Relaxed structures from a DFT study of Ba on Ta's site in SrBi2Ta2O9 (Cmc21)

They can include metastable forms and reference structures, such as a clean host or a free molecule. Learned potentials proposed many of the starting structures, and made any amorphous part.

A periodic cell (BaBi36O162Sr18Ta35, charge -3), relaxed in r2SCAN:
252
Lattice="12.5713 8.3291 0 12.5713 -8.3291 0 0 0 -16.6749" pbc="T T T"
Sr 12.644 -6.934 -16.646
Bi 5.246 1.553 -16.389
Bi 7.689 4.435 -16.383
Bi 7.602 -1.329 -16.349
Bi 17.626 -1.227 -16.3
Bi 17.601 4.325 -16.325
Bi 20.17 1.575 -16.235
O 2.13 0.117 -15.837
O 14.701 -2.571 -15.631
O 22.914 0.101 -15.554
O 14.691 2.896 -15.584
O 14.12 -5.268 -15.46
O 10.469 -2.685 -15.55
O 10.414 2.858 -15.523
O 10.85 -5.466 -15.392
O 10.852 0.069 -15.391
O 14.253 0.114 -15.371
O 10.86 5.619 -15.403
O 14.271 5.62 -15.369
O 6.347 -0.011 -15.27
O 6.522 2.965 -15.266
O 6.307 -2.724 -15.122
O 18.952 -2.627 -15.15
O 18.868 0.101 -15.097
O 18.828 2.859 -15.096
O 8.6 -1.107 -14.199
O 21.144 1.803 -14.159
O 12.386 -7.256 -14.087
O 12.55 -1.612 -14.097
O 16.517 -1.004 -14.105
O 12.548 3.891 -14.116
O 8.638 4.61 -14.123
O 16.503 4.562 -14.066
Ta 10.505 -6.937 -13.974
Sr 12.521 -4.145 -13.962
Ta 10.439 -1.38 -14.017
Ta 14.666 -1.38 -14.028
Sr 12.545 1.375 -13.961
Ta 10.467 4.178 -14.004
Ta 14.65 4.162 -13.991
Sr 12.612 6.962 -13.96
Ba 2.676 1.52 -13.883
O 5.102 1.631 -13.784
Bi 7.26 1.212 -13.594
Bi 7.569 -4.388 -13.523
Bi 17.812 -4.37 -13.537
Bi 5.011 -1.665 -13.459
Bi 20.157 -1.502 -13.529
Bi 17.59 1.216 -13.532
O 2.131 -0.575 -12.862
O 14.643 -2.853 -12.777
O 14.701 2.575 -12.841
O 10.417 -2.858 -12.744
O 22.919 -0.089 -12.716
O 10.414 2.711 -12.716
O 10.812 -5.586 -12.585
O 10.795 -0.053 -12.612
O 14.256 -0.088 -12.603
O 10.869 5.496 -12.606
O 14.226 5.272 -12.491
O 13.893 -5.438 -12.424
O 6.297 -2.942 -12.31
O 18.91 -2.813 -12.322
O 18.866 -0.082 -12.329
O 18.851 2.645 -12.326
O 6.284 -0.205 -12.226
O 6.528 2.886 -12.135
O 16.459 -4.647 -11.489
O 8.583 -4.571 -11.292
Ta 14.637 -4.189 -11.253
O 3.962 -1.902 -11.261
O 21.181 -1.735 -11.294
O 16.512 0.986 -11.316
O 12.556 1.616 -11.309
O 12.547 7.166 -11.27
Sr 12.518 -6.963 -11.181
Ta 10.45 -4.14 -11.195
Sr 12.559 -1.346 -11.197
Ta 10.404 1.37 -11.215
Ta 14.659 1.372 -11.248
Ta 10.463 6.926 -11.216
Ta 14.675 6.888 -11.233
O 12.451 -3.781 -11.119
O 8.596 0.962 -11.145
Sr 12.506 4.123 -11.149
Bi 17.604 -1.203 -10.758
Bi 20.123 1.571 -10.757
Bi 7.581 -1.223 -10.718
Bi 5.128 1.581 -10.716
Bi 17.588 4.321 -10.731
Bi 7.59 4.369 -10.734
O 2.136 0.13 -10.063
O 10.273 -2.648 -9.95
O 14.683 -2.623 -10.003
O 23.026 0.086 -9.952
O 14.675 2.881 -10.015
O 10.416 2.868 -9.949
O 10.829 -5.489 -9.809
O 14.294 -5.433 -9.764
O 10.876 0.061 -9.818
O 14.257 0.084 -9.818
O 10.821 5.596 -9.811
O 14.192 5.576 -9.781
O 18.864 0.087 -9.555
O 6.3 -2.714 -9.526
O 18.817 -2.693 -9.538
O 6.286 0.069 -9.505
O 18.854 2.839 -9.527
O 6.351 2.881 -9.482
O 3.969 1.739 -8.591
O 12.584 -7.186 -8.544
O 12.54 -1.646 -8.531
Ta 14.671 -1.389 -8.478
O 8.609 -0.955 -8.451
O 16.515 -0.989 -8.539
Ta 2.111 1.396 -8.481
O 21.182 1.747 -8.503
O 12.539 3.881 -8.49
Ta 14.656 4.178 -8.464
O 16.51 4.528 -8.541
Ta 10.457 -6.928 -8.442
Sr 12.575 -4.16 -8.423
Ta 10.457 -1.371 -8.44
Sr 12.56 1.384 -8.421
Ta 10.448 4.166 -8.416
O 8.61 4.568 -8.4
Sr 12.555 6.945 -8.419
Bi 7.532 -4.344 -7.98
Bi 17.617 -4.332 -7.953
Bi 5.03 -1.562 -7.978
Bi 20.111 -1.568 -7.971
Bi 7.56 1.205 -7.953
Bi 17.599 1.207 -7.978
O 2.126 -0.149 -7.28
O 10.451 -2.876 -7.194
O 14.682 -2.897 -7.237
O 23.041 -0.097 -7.194
O 14.67 2.641 -7.234
O 10.421 2.668 -7.178
O 14.239 -0.084 -7.05
O 14.31 -5.662 -7.032
O 10.882 -5.625 -7.047
O 10.876 -0.06 -7.038
O 10.895 5.49 -7.038
O 14.261 5.457 -7.037
O 6.298 -2.871 -6.776
O 18.83 -2.858 -6.771
O 6.252 -0.091 -6.769
O 18.867 -0.087 -6.774
O 18.833 2.69 -6.767
O 6.298 2.691 -6.745
O 8.626 -4.563 -5.768
O 16.531 -4.522 -5.762
O 12.574 -3.931 -5.764
O 3.949 -1.779 -5.782
O 21.194 -1.759 -5.783
O 16.506 0.99 -5.779
O 12.578 7.196 -5.751
Ta 10.47 -4.181 -5.675
Ta 14.677 -4.179 -5.679
Ta 2.102 -1.392 -5.692
Sr 12.563 -1.407 -5.654
O 8.611 0.98 -5.747
Ta 10.462 1.367 -5.66
Ta 14.655 1.369 -5.7
O 12.553 1.644 -5.747
Ta 10.472 6.931 -5.672
Sr 12.585 -6.945 -5.644
Sr 12.571 4.149 -5.648
Bi 7.529 -1.23 -5.221
Bi 17.584 -1.205 -5.191
Bi 5.018 1.561 -5.191
Bi 20.108 1.567 -5.195
Bi 7.536 4.334 -5.197
Bi 17.599 4.336 -5.186
O 14.677 -2.647 -4.476
O 2.141 0.156 -4.527
O 14.682 2.88 -4.464
O 10.45 -2.684 -4.434
O 23.031 0.092 -4.426
O 10.42 2.857 -4.412
O 10.883 -5.486 -4.275
O 14.283 -5.465 -4.27
O 10.876 0.06 -4.273
O 14.236 0.077 -4.282
O 10.871 5.615 -4.281
O 14.273 5.637 -4.278
O 6.294 -2.686 -4.007
O 18.832 -2.684 -4.007
O 6.274 0.095 -4.029
O 18.861 0.097 -4.002
O 6.302 2.869 -4.011
O 18.838 2.859 -3.998
O 12.587 -7.192 -3.011
O 12.547 -1.641 -2.983
O 8.615 -0.989 -3.024
O 16.508 -0.997 -3.024
O 3.958 1.762 -3.002
O 21.207 1.768 -3.003
O 12.551 3.891 -3.017
O 16.509 4.544 -2.999
O 8.617 4.557 -3.012
Ta 10.49 -6.929 -2.891
Sr 12.586 -4.163 -2.869
Ta 10.467 -1.389 -2.896
Ta 14.66 -1.367 -2.916
Ta 2.106 1.375 -2.897
Sr 12.56 1.39 -2.869
Ta 10.466 4.179 -2.894
Ta 14.658 4.166 -2.913
Sr 12.562 6.944 -2.869
Bi 7.583 1.178 -2.486
Bi 7.562 -4.364 -2.391
Bi 17.617 -4.336 -2.424
Bi 5.008 -1.573 -2.414
Bi 20.111 -1.532 -2.439
Bi 17.597 1.223 -2.393
O 2.137 -0.223 -1.815
O 10.364 -2.877 -1.674
O 14.673 -2.884 -1.734
O 23.045 -0.104 -1.673
O 14.682 2.646 -1.689
O 10.444 2.689 -1.634
O 14.291 -5.651 -1.5
O 10.894 -5.638 -1.494
O 10.868 -0.074 -1.5
O 14.26 -0.081 -1.496
O 14.194 5.42 -1.522
O 10.86 5.473 -1.502
O 6.282 -0.076 -1.267
O 6.361 2.679 -1.286
O 6.296 -2.88 -1.227
O 18.864 -2.871 -1.241
O 18.849 -0.117 -1.234
O 18.833 2.692 -1.214
O 12.519 -3.842 -0.313
O 3.956 -1.851 -0.287
O 21.197 -1.705 -0.288
O 8.625 0.97 -0.271
O 8.626 -4.559 -0.245
O 16.542 -4.526 -0.224
O 16.51 0.998 -0.224
O 12.556 1.633 -0.206
O 12.546 7.179 -0.217
Ta 10.506 -4.178 -0.123
Ta 14.696 -4.148 -0.14
Sr 12.568 -1.372 -0.077
Ta 23.061 -1.365 -0.111
Ta 10.451 1.373 -0.118
Ta 14.664 1.385 -0.118
Sr 12.551 4.153 -0.079
Ta 14.677 6.904 -0.144

A periodic cell (BaBi36O162Sr18Ta35, charge -1), relaxed in r2SCAN:
252
Lattice="12.5713 8.3291 0 12.5713 -8.3291 0 0 0 -16.6749" pbc="T T T"
Sr 12.654 -6.879 -16.662
Bi 5.197 1.546 -16.669
Bi 17.652 4.293 -16.407
Bi 7.571 -1.187 -16.284
Bi 17.617 -1.138 -16.343
Bi 7.616 4.38 -16.338
Bi 20.207 1.595 -16.234
O 10.419 -2.645 -15.58
O 14.715 -2.626 -15.564
O 3.27 -0.35 -15.573
O 22.838 0.113 -15.572
O 10.472 2.886 -15.55
O 14.714 2.853 -15.518
O 10.794 -5.455 -15.375
O 14.364 -5.387 -15.441
O 1.84 0.003 -15.448
O 10.891 0.081 -15.396
O 14.258 0.076 -15.39
O 10.899 5.645 -15.379
O 14.278 5.579 -15.423
O 6.273 -2.654 -15.173
O 6.237 0.163 -15.182
O 6.223 2.905 -15.191
O 18.913 -2.663 -15.091
O 18.907 0.093 -15.106
O 18.864 2.863 -15.091
O 8.618 -0.99 -14.19
O 12.352 -7.226 -14.123
O 12.547 -1.655 -14.096
O 16.534 -1.019 -14.099
O 21.119 1.821 -14.117
O 12.589 3.916 -14.086
O 8.641 4.561 -14.134
O 16.529 4.564 -14.072
Sr 12.616 -4.23 -14.003
Ta 10.476 -1.387 -14.024
Ta 14.683 -1.373 -14.02
Sr 12.565 1.399 -13.981
Ta 23.061 1.372 -13.977
Ta 10.492 4.2 -14.014
Ta 14.678 4.169 -14.006
Sr 12.687 7.004 -13.949
Ba 3.129 1.589 -13.805
Bi 17.779 -4.043 -13.654
Bi 5.047 -1.705 -13.55
Bi 7.489 1.256 -13.571
Bi 7.639 -4.418 -13.502
Bi 20.237 -1.475 -13.473
Bi 17.654 1.226 -13.539
O 10.39 -2.869 -12.77
O 10.466 2.697 -12.765
O 14.702 2.678 -12.751
O 14.673 -2.804 -12.717
O 22.873 -0.119 -12.739
O 10.832 -5.614 -12.586
O 2.032 -0.178 -12.587
O 10.846 -0.063 -12.624
O 14.257 -0.039 -12.631
O 14.279 5.448 -12.578
O 10.875 5.491 -12.61
O 14.103 -5.468 -12.507
O 6.115 2.628 -12.509
O 18.924 -2.827 -12.356
O 6.276 -0.103 -12.373
O 6.339 -2.897 -12.304
O 18.915 -0.082 -12.322
O 18.87 2.668 -12.312
O 8.597 1.042 -11.353
Sr 12.636 -6.968 -11.273
O 8.609 -4.592 -11.321
O 16.507 -4.563 -11.334
O 21.191 -1.83 -11.309
O 16.524 0.987 -11.31
O 12.562 1.627 -11.306
O 12.506 7.168 -11.257
Ta 10.492 -4.159 -11.22
Ta 14.68 -4.19 -11.245
O 12.481 -3.832 -11.215
O 3.986 -1.838 -11.239
Ta 2.156 -1.424 -11.21
Sr 12.572 -1.368 -11.212
Ta 10.447 1.382 -11.248
Ta 14.672 1.373 -11.24
Sr 12.555 4.146 -11.204
Ta 10.508 6.934 -11.208
Bi 7.526 -1.196 -10.798
Bi 17.634 4.327 -10.755
Bi 17.601 -1.166 -10.716
Bi 5.053 1.613 -10.667
Bi 20.168 1.591 -10.728
Bi 7.645 4.402 -10.668
O 10.34 -2.662 -9.968
O 22.984 0.097 -9.964
O 10.432 2.873 -9.988
O 14.674 2.852 -9.961
O 14.641 -2.663 -9.944
O 2.12 0.005 -9.85
O 10.861 -5.483 -9.818
O 14.269 -5.487 -9.802
O 10.837 0.071 -9.844
O 14.26 0.066 -9.84
O 10.853 5.604 -9.817
O 14.18 5.554 -9.812
O 6.319 -2.68 -9.557
O 6.28 0.094 -9.554
O 6.325 2.894 -9.553
O 18.871 -2.655 -9.549
O 18.881 0.111 -9.529
O 18.874 2.872 -9.531
O 16.519 -0.989 -8.571
O 3.954 1.782 -8.553
O 8.614 4.559 -8.591
O 12.571 -7.185 -8.527
Ta 10.489 -6.917 -8.453
O 12.542 -1.613 -8.53
Ta 10.451 -1.374 -8.456
Ta 14.667 -1.38 -8.473
O 8.603 -0.967 -8.489
O 21.202 1.792 -8.514
O 12.527 3.887 -8.488
Ta 14.679 4.19 -8.467
O 16.522 4.543 -8.547
Ta 14.665 -6.92 -8.448
Sr 12.577 -4.141 -8.439
Sr 12.56 1.38 -8.441
Ta 10.493 4.165 -8.441
Sr 12.576 6.96 -8.427
Bi 7.582 -4.337 -7.984
Bi 5.045 -1.561 -8.003
Bi 20.13 -1.519 -7.958
Bi 7.594 1.189 -7.959
Bi 17.615 1.24 -7.969
Bi 17.622 -4.312 -7.946
O 10.454 -2.869 -7.2
O 14.681 -2.839 -7.179
O 23.034 -0.09 -7.201
O 10.395 2.675 -7.206
O 14.668 2.704 -7.182
O 10.871 -0.055 -7.055
O 2.11 -0.024 -7.106
O 14.251 -0.043 -7.068
O 14.271 5.509 -7.065
O 10.896 -5.615 -7.044
O 14.263 -5.594 -7.049
O 10.849 5.486 -7.048
O 6.311 -2.865 -6.802
O 18.866 -2.849 -6.775
O 6.274 -0.095 -6.789
O 18.875 -0.075 -6.774
O 6.315 2.686 -6.787
O 18.861 2.704 -6.773
O 8.635 -4.56 -5.775
O 16.533 -4.516 -5.793
O 3.953 -1.781 -5.777
O 21.196 -1.74 -5.764
O 8.616 0.99 -5.789
O 16.519 1.01 -5.781
O 12.55 1.649 -5.754
O 12.57 7.184 -5.754
Ta 10.486 -4.178 -5.67
Ta 14.676 -4.17 -5.678
O 12.577 -3.91 -5.734
Ta 2.113 -1.398 -5.669
Sr 12.562 -1.394 -5.664
Ta 10.473 1.378 -5.672
Ta 14.669 1.373 -5.7
Sr 12.573 4.163 -5.66
Ta 10.484 6.945 -5.671
Sr 12.59 -6.951 -5.639
Bi 7.563 -1.244 -5.245
Bi 17.616 -1.203 -5.183
Bi 5.071 1.566 -5.227
Bi 20.15 1.568 -5.19
Bi 17.632 4.308 -5.245
Bi 7.592 4.361 -5.199
O 10.435 -2.669 -4.44
O 14.686 -2.687 -4.414
O 23.055 0.106 -4.427
O 10.427 2.877 -4.434
O 14.688 2.851 -4.409
O 10.889 -5.475 -4.265
O 14.301 -5.505 -4.284
O 2.122 0.045 -4.343
O 10.855 0.076 -4.275
O 14.253 0.064 -4.299
O 10.879 5.621 -4.279
O 14.247 5.603 -4.291
O 6.333 -2.722 -4.06
O 6.333 0.116 -4.066
O 18.879 -2.673 -4.003
O 18.887 0.103 -4.002
O 18.848 2.845 -4.002
O 6.342 2.875 -4.044
O 12.584 -7.178 -2.957
O 12.544 -1.611 -3.002
O 8.619 -0.987 -3.004
O 16.528 -1.022 -3.011
O 3.976 1.784 -2.96
O 21.216 1.77 -3.024
O 12.571 3.884 -3.003
O 8.631 4.56 -3.01
O 16.507 4.582 -3.036
Ta 10.502 -6.926 -2.877
Ta 14.703 -6.915 -2.881
Sr 12.59 -4.148 -2.855
Ta 10.482 -1.386 -2.897
Ta 14.676 -1.359 -2.911
Sr 12.562 1.383 -2.873
Ta 10.485 4.183 -2.892
Ta 14.653 4.166 -2.921
Sr 12.56 6.972 -2.88
Bi 7.628 1.169 -2.551
Bi 17.656 -4.255 -2.493
Bi 4.998 -1.676 -2.483
Bi 7.609 -4.354 -2.418
Bi 20.181 -1.549 -2.391
Bi 17.653 1.237 -2.437
O 10.441 -2.885 -1.676
O 14.608 -2.811 -1.658
O 22.99 -0.121 -1.675
O 10.463 2.676 -1.654
O 2.157 -0.051 -1.562
O 14.724 2.722 -1.616
O 10.882 -5.634 -1.479
O 14.281 -5.578 -1.518
O 10.869 -0.069 -1.494
O 14.272 -0.032 -1.521
O 10.887 5.472 -1.501
O 14.168 5.498 -1.543
O 6.346 -2.882 -1.274
O 6.276 -0.016 -1.267
O 6.401 2.727 -1.344
O 18.883 -2.857 -1.228
O 18.888 -0.097 -1.237
O 18.865 2.699 -1.238
O 3.927 -2.115 -0.542
O 8.618 -4.546 -0.256
O 16.577 -4.45 -0.345
O 21.217 -1.847 -0.256
O 12.543 -3.916 -0.187
O 8.629 1.014 -0.217
O 16.526 0.96 -0.194
O 12.593 1.642 -0.205
Ta 14.712 6.858 -0.17
O 12.535 7.216 -0.205
Ta 10.489 -4.171 -0.105
Ta 14.735 -4.159 -0.125
Sr 12.589 -1.403 -0.089
Ta 10.47 1.377 -0.115
Ta 14.671 1.379 -0.115
Sr 12.56 4.151 -0.081
Ta 10.511 6.962 -0.102

A periodic cell (BaBi36O162Sr18Ta35, charge -2, atomic moments summing to 0.9 μB), relaxed in r2SCAN:
252
Lattice="12.5713 8.3291 0 12.5713 -8.3291 0 0 0 -16.6749" pbc="T T T"
Sr 12.649 -6.931 -16.657
Bi 5.239 1.459 -16.516
Bi 7.624 -1.325 -16.346
Bi 17.607 -1.189 -16.294
Bi 17.62 4.31 -16.35
Bi 7.656 4.502 -16.338
Bi 20.182 1.585 -16.237
O 2.094 0.082 -15.803
O 10.454 -2.68 -15.558
O 14.705 -2.582 -15.628
O 22.877 0.098 -15.565
O 14.701 2.893 -15.589
O 14.128 -5.28 -15.47
O 10.411 2.868 -15.54
O 10.843 -5.466 -15.397
O 10.853 0.073 -15.398
O 14.256 0.11 -15.38
O 10.888 5.622 -15.398
O 14.273 5.611 -15.389
O 6.362 -0.005 -15.281
O 6.458 2.858 -15.254
O 6.311 -2.724 -15.134
O 18.914 -2.626 -15.104
O 18.871 0.113 -15.094
O 18.832 2.867 -15.105
O 8.604 -1.075 -14.193
O 21.143 1.814 -14.157
O 12.38 -7.257 -14.108
O 12.547 -1.612 -14.108
O 16.517 -1.004 -14.102
O 12.555 3.887 -14.118
O 8.642 4.627 -14.142
O 16.509 4.563 -14.062
Ta 10.508 -6.94 -13.981
Sr 12.527 -4.149 -13.975
Ta 10.45 -1.377 -14.02
Ta 14.664 -1.375 -14.032
Sr 12.546 1.376 -13.967
O 5.166 1.761 -13.978
Ta 10.474 4.184 -14.011
Ta 14.654 4.16 -13.998
Sr 12.639 6.966 -13.965
Ba 2.708 1.529 -13.911
Bi 7.333 1.216 -13.59
Bi 7.589 -4.389 -13.526
Bi 17.771 -4.229 -13.451
Bi 5.016 -1.694 -13.506
Bi 20.175 -1.454 -13.499
Bi 17.591 1.235 -13.526
O 10.418 -2.859 -12.754
O 14.635 -2.847 -12.781
O 2.117 -0.519 -12.834
O 14.702 2.584 -12.843
O 22.915 -0.088 -12.728
O 10.413 2.708 -12.735
O 10.818 -5.59 -12.594
O 10.803 -0.051 -12.619
O 14.252 -0.082 -12.608
O 10.872 5.496 -12.613
O 14.23 5.293 -12.512
O 13.92 -5.449 -12.443
O 6.305 -2.915 -12.317
O 18.908 -2.763 -12.29
O 6.242 -0.146 -12.28
O 18.871 -0.055 -12.32
O 18.852 2.666 -12.332
O 6.512 2.91 -12.175
O 16.466 -4.586 -11.507
O 8.587 -4.568 -11.307
Ta 14.616 -4.181 -11.257
O 3.964 -1.898 -11.267
O 21.183 -1.735 -11.322
O 16.51 0.998 -11.317
O 12.549 1.624 -11.314
O 12.538 7.165 -11.275
Sr 12.532 -6.968 -11.195
Ta 10.45 -4.143 -11.206
Sr 12.552 -1.341 -11.198
O 8.586 0.977 -11.213
Ta 10.404 1.376 -11.223
Ta 14.655 1.377 -11.249
Sr 12.508 4.131 -11.156
Ta 10.475 6.927 -11.221
Ta 14.686 6.889 -11.234
O 12.464 -3.786 -11.138
Bi 20.122 1.58 -10.754
Bi 7.549 -1.206 -10.744
Bi 17.594 -1.183 -10.733
Bi 5.111 1.592 -10.674
Bi 17.585 4.332 -10.734
Bi 7.593 4.37 -10.72
O 2.131 0.115 -10.051
O 10.284 -2.648 -9.965
O 14.671 -2.618 -10.003
O 23.026 0.091 -9.962
O 10.401 2.875 -9.963
O 14.668 2.888 -10.023
O 10.838 -5.486 -9.82
O 14.306 -5.433 -9.776
O 10.858 0.071 -9.827
O 14.256 0.089 -9.822
O 10.814 5.602 -9.816
O 14.184 5.578 -9.787
O 6.298 -2.7 -9.536
O 18.818 -2.686 -9.53
O 6.273 0.088 -9.525
O 18.867 0.099 -9.547
O 6.348 2.893 -9.488
O 18.852 2.85 -9.529
O 12.593 -7.178 -8.55
O 3.972 1.734 -8.612
O 16.506 4.533 -8.55
Ta 10.458 -6.924 -8.451
O 12.531 -1.636 -8.539
Ta 14.665 -1.386 -8.479
O 8.597 -0.957 -8.489
O 16.51 -0.988 -8.541
Ta 2.104 1.392 -8.478
O 21.186 1.758 -8.508
O 12.532 3.881 -8.497
Ta 14.652 4.18 -8.469
Sr 12.574 -4.155 -8.426
Ta 10.447 -1.373 -8.45
Sr 12.553 1.382 -8.423
Ta 10.446 4.167 -8.42
O 8.604 4.571 -8.414
Sr 12.553 6.947 -8.422
Bi 7.534 -4.335 -7.987
Bi 5.019 -1.565 -7.975
Bi 20.114 -1.56 -7.965
Bi 17.6 1.221 -7.974
Bi 17.616 -4.311 -7.941
Bi 7.572 1.208 -7.94
O 2.128 -0.144 -7.274
O 10.438 -2.875 -7.204
O 14.674 -2.892 -7.236
O 23.046 -0.094 -7.205
O 14.668 2.64 -7.242
O 10.41 2.664 -7.193
O 10.884 -5.624 -7.054
O 14.235 -0.082 -7.052
O 14.314 -5.66 -7.038
O 10.862 -0.065 -7.045
O 10.89 5.491 -7.042
O 14.26 5.458 -7.042
O 6.294 -2.871 -6.78
O 18.832 -2.853 -6.763
O 6.257 -0.094 -6.779
O 18.865 -0.08 -6.771
O 6.298 2.692 -6.752
O 18.834 2.698 -6.77
O 8.622 -4.565 -5.774
O 16.528 -4.518 -5.765
O 12.572 -3.931 -5.77
O 3.948 -1.78 -5.789
O 21.192 -1.749 -5.788
O 8.605 0.983 -5.762
O 16.507 0.994 -5.779
O 12.546 1.645 -5.756
O 12.579 7.197 -5.755
Ta 10.466 -4.182 -5.679
Ta 14.672 -4.177 -5.68
Ta 2.1 -1.393 -5.691
Sr 12.557 -1.406 -5.657
Ta 10.463 1.369 -5.666
Ta 14.657 1.37 -5.705
Sr 12.568 4.153 -5.652
Ta 10.47 6.933 -5.678
Sr 12.578 -6.943 -5.644
Bi 7.536 -1.234 -5.23
Bi 17.584 -1.203 -5.194
Bi 5.022 1.562 -5.198
Bi 20.112 1.567 -5.202
Bi 7.543 4.33 -5.196
Bi 17.6 4.322 -5.2
O 14.675 -2.649 -4.475
O 2.14 0.152 -4.52
O 14.684 2.887 -4.473
O 10.446 -2.68 -4.448
O 23.026 0.097 -4.435
O 10.415 2.864 -4.427
O 10.874 -5.486 -4.278
O 14.275 -5.469 -4.275
O 10.869 0.065 -4.278
O 14.233 0.081 -4.287
O 10.867 5.619 -4.285
O 14.271 5.64 -4.279
O 6.296 -2.691 -4.02
O 18.845 -2.675 -4.004
O 6.278 0.093 -4.039
O 18.873 0.087 -3.996
O 6.302 2.87 -4.022
O 18.836 2.853 -4
O 12.573 -7.203 -3.003
O 12.543 -1.641 -2.993
O 8.615 -0.988 -3.031
O 16.508 -0.996 -3.029
O 3.953 1.761 -2.996
O 21.201 1.778 -3.012
O 12.555 3.892 -3.026
O 8.614 4.553 -3.011
O 16.508 4.554 -3.002
Ta 10.481 -6.935 -2.891
Sr 12.576 -4.164 -2.872
Ta 10.468 -1.391 -2.901
Ta 14.66 -1.364 -2.921
Ta 2.099 1.376 -2.904
Sr 12.558 1.389 -2.873
Ta 10.465 4.179 -2.9
Ta 14.657 4.164 -2.921
Sr 12.559 6.939 -2.875
Bi 20.103 -1.541 -2.455
Bi 7.611 1.176 -2.515
Bi 7.57 -4.368 -2.398
Bi 17.611 -4.34 -2.422
Bi 5.018 -1.593 -2.447
Bi 17.606 1.218 -2.402
O 2.124 -0.206 -1.801
O 10.36 -2.887 -1.688
O 14.665 -2.877 -1.732
O 22.98 -0.124 -1.678
O 10.45 2.682 -1.65
O 14.689 2.65 -1.693
O 10.884 -5.649 -1.493
O 14.281 -5.642 -1.512
O 10.873 -0.079 -1.506
O 14.258 -0.075 -1.505
O 14.193 5.426 -1.527
O 10.866 5.468 -1.507
O 6.305 -0.089 -1.29
O 6.352 2.654 -1.316
O 6.299 -2.882 -1.238
O 18.863 -2.874 -1.233
O 18.856 -0.117 -1.234
O 18.832 2.698 -1.213
O 16.537 -4.538 -0.253
O 12.512 -3.846 -0.309
O 3.968 -1.82 -0.286
O 8.63 0.96 -0.291
O 8.621 -4.56 -0.249
O 21.201 -1.835 -0.232
O 16.514 0.988 -0.221
O 12.563 1.632 -0.21
Ta 14.692 6.896 -0.155
O 12.515 7.185 -0.225
Ta 10.504 -4.177 -0.127
Ta 14.699 -4.149 -0.15
Sr 12.572 -1.374 -0.085
Ta 10.451 1.375 -0.125
Ta 14.665 1.386 -0.124
Sr 12.557 4.148 -0.084
Ta 10.511 6.959 -0.11
